First-principles data

formula	space group	case	method	remark	result	expt.
tungsten molybdenum sulfide WMo$_3$S$_8$	Pmm2	biaxial ε$_∥$ = +2.4%, (010) plane	PBE+D3(BJ)	-	lattice constant a 3.225 Å; lattice constant b 11.99 Å; lattice constant c 5.586 Å; density 5.598 g/cm³; mean distance to the nearest neighbour 2.416 Å; shortest distance from W to its first shell of neighbours 2.413 Å	-
hafnium zirconium titanium selenide HfZrTi$_2$Se$_8$	Pm	-	GGA-PBE	-	mean distance from the Se site to its first shell of neighbours 2.682 Å	-
gallium aluminum oxide GaAl$_3$O$_6$	R32	-	GGA-PBEsol	-	energy relative to the R3 order 6.582 meV/atom	-
strontium iron vanadium oxide Sr$_2$FeVO$_6$	I4/m	-	PBE+U	-	lattice constant a 5.530 Å; lattice constant c 7.861 Å	-
In6WO12	R-3	+4.5% biaxial strain in the (0001) plane, other dimensions held	DFT-LDA	-	hole mass (harmonic mean over directions) 3.685 m_e	-
iron silicide FeSi	P6$_3$/mmc	optimized from the NiAs prototype	MACE-MPA-0 (machine-learned potential)	-	energy of formation -0.4 eV/atom	FeSi (P213): formation enthalpy = -19 kcal/mol (298 K)
orthorhombic SiS2	Ibam	-	PBE+D3(BJ)	-	hole mass (harmonic mean over directions) 1.516 m_e	-
t-HfO$_2$	-	-	WC	-	elastic constant C33 332.9 GPa; elastic constant C44 18.47 GPa; Poisson's ratio (Hill average) 0.357	HfO2 (phase not stated): Poisson's ratio = 0.25 (bulk value)
potassium sodium gold oxide KNa$_2$AuO$_2$	Imm2	-	MACE-MPA-0 (machine-learned potential)	-	lowest optical phonon at the zone centre (negative if imaginary) -45.75 cm⁻¹	-
scheelite WCaO$_4$	-	-	GGA-PBEsol	without LO-TO splitting	top optical phonon 906 cm-1	highest zone-centre phonon = 910 cm⁻¹ (spontaneous Raman)
orthorhombic Pt10HgPbSi2	Pmmm	-	PET-OMat-S (machine-learned potential)	-	bulk modulus 180 GPa	-
nickel silicide NiSi	Pmmn	uniaxial strain ∥ [010]: +3.6%	GGA-PBE	-	volume 12 Å³/atom	unstrained NiSi (Pnma): volume = 12.15 Å³/atom (diffraction)
Fe$_5$PtNi$_4$ intermetallic	P4/mmm	+5.4% shear deformation between [100] and [001]	DFT-LDA	-	density of states within about 0.2 eV of the Fermi level 0.768 states/eV per atom; spin polarisation near the Fermi level -34.11 %; largest spin moment on one atom 2.513 μB	-
VMoS$_2$Se$_2$	P-6m2	biaxial ε$_∥$ = +0.75%, (0001) plane	PBE+D3(BJ)	-	density of states within about 0.2 eV of the Fermi level 0.412 states/eV per atom; spin polarisation near the Fermi level -49.84 %; largest spin moment on one atom 0.647 μB; energy relative to the unstrained cell 1.254 meV/atom; mean in-plane stress, positive in tension 1.656 GPa	-
hafnium zirconium nitride HfZrN$_2$	P4/mmm	-	GGA-PBE	-	density of states within about 0.2 eV of the Fermi level 0.321 states/eV per atom; mean Fermi velocity 9.789 10⁵ m/s	-
LiBTe2	P3m1	-	DFT-LDA	-	volume 22 Å³/atom	-